orthorhombic Ga₂B₂N₃As (space group Pmm2), at p = 4 GPa / LDA / cell volume per atom 12.3 Å3/atom
monoclinic ordered In₀.₅Ga₀.₅N (space group Cm) / GFN1-xTB (tight binding) / cell volume per atom 14.9 Å3/atom
hexagonal HCdOCl (space group P6₃mc), uniaxial strain ∥ [112̄0]: -1.2% / PET-OMat-S (machine-learned potential) / cell volume per atom 16.0 Å3/atom; vs measured: unstrained HCdOCl (P63mc): volume 14.87 Å³/atom (diffraction)
orthorhombic ordered Si₀.₅Ge₀.₅O₂ (space group Cmmm) / GGA-PBE / cell volume per atom 9.0 Å3/atom
trigonal In₂AlN₃ (space group P3m1) / PET-OMAD-S (machine-learned potential) / cell volume per atom 13.8 Å3/atom
ilmenite-type LiNbO₃ / SevenNet-0 (machine-learned potential) / cell volume per atom 11.7 Å3/atom; vs measured: volume 11.26 Å³/atom (diffraction)
rock-salt InN (space group Fm-3m) / GGA-PBEsol / cell volume per atom 12.6 Å3/atom; vs measured: InN (P63mc): volume 15.39 Å³/atom (diffraction)
ScB3N4 (space group Imm2) / PBE+D3(BJ) / cell volume per atom 10.4 Å3/atom
rhombohedral Bi₂RuFeO₆ (space group R3), (0001) plane strained biaxially by +3% / PET-OMat-S (machine-learned potential) / cell volume per atom 13.5 Å3/atom
Mg2ScNbO6 (space group P4/mmm) / GGA-PBEsol / cell volume per atom 12.4 Å3/atom
monoclinic Ag₃Cu₃Sn₂ (space group Pm) / GGA-PBE / cell volume per atom 17.2 Å3/atom
cubic MgZnSc₄O₈ (space group F4̄3m) / SevenNet-0+D3(BJ) (machine-learned potential) / cell volume per atom 12.0 Å3/atom
orthorhombic AgAu₂Sn (space group Pmm2), uniaxial strain ∥ [010]: +3.6% / LDA / cell volume per atom 17.9 Å3/atom
tetragonal LaSi₂ (space group I4/mmm) / PET-OMat-S (machine-learned potential) / cell volume per atom 25.6 Å3/atom
trigonal ordered AlP₀.₅Sb₀.₅ (space group P3m1) / LDA / cell volume per atom 23.9 Å3/atom
tetragonal PbCdSTe (space group P4/mmm) / GGA-PBE / cell volume per atom 28.6 Å3/atom
orthorhombic MnFe₂Ni₉ (space group Cmmm), (001) plane strained biaxially by -0.5% / MEAM (force field) / cell volume per atom 11.2 Å3/atom
tetragonal LiCoO₂ (space group P4/mmm) / GGA-PBEsol / cell volume per atom 7.8 Å3/atom; vs measured: LiCoO2 (R-3m): volume 8.04 Å³/atom (298 K, diffraction)
Ti3Ta3Ru4Cu2 (space group P-3m1), -1.2% biaxial strain in the (0001) plane / PET-OMAD-S (machine-learned potential) / cell volume per atom 14.5 Å3/atom
rhombohedral Cu₄PtNi₂Al (space group R3̄m), at p = 6 GPa / MACE-MPA-0 (machine-learned potential) / cell volume per atom 12.0 Å3/atom
cubic CaMg₄Nd (space group F4̄3m) / GGA-PBEsol (remark: not the ground state) / cell volume per atom 27.4 Å3/atom
orthorhombic TiNbSiGe (space group Pmmm) / PET-OMat-S (machine-learned potential) / cell volume per atom 16.2 Å3/atom
FeCo2Pd4 (space group R-3m) / PET-OMat-S (machine-learned potential) / cell volume per atom 13.8 Å3/atom
orthorhombic SnSi₂O₆ (space group C222) / PET-OMat-S+D3(BJ) (machine-learned potential) / cell volume per atom 16.2 Å3/atom
KLaTi2O6 (space group Amm2) / MACE-MPA-0 (machine-learned potential) / cell volume per atom 12.3 Å3/atom
BaCdFe4O8 (space group Imm2) / PBE+U / cell volume per atom 14.5 Å3/atom
rhombohedral Zr₆CN₃ (space group R3) / LDA / cell volume per atom 14.0 Å3/atom
cubic LiCoGa₂ (space group Fm3̄m) / GGA-PBEsol / cell volume per atom 12.3 Å3/atom
MoMn (space group Cmmm), +0.5% uniaxial strain along [100] / GGA-PBEsol / cell volume per atom 13.2 Å3/atom
orthorhombic BaCaRu₂O₆ (space group Amm2) / SevenNet-0 (machine-learned potential) / cell volume per atom 12.9 Å3/atom
monoclinic ordered Zr₀.₂₅Ti₀.₇₅Si (space group Pm) / PET-OMAD-S (machine-learned potential) / cell volume per atom 15.3 Å3/atom
monoclinic GeHf₃O₈ (space group C2/m) / PBE+D3(BJ) / cell volume per atom 11.9 Å3/atom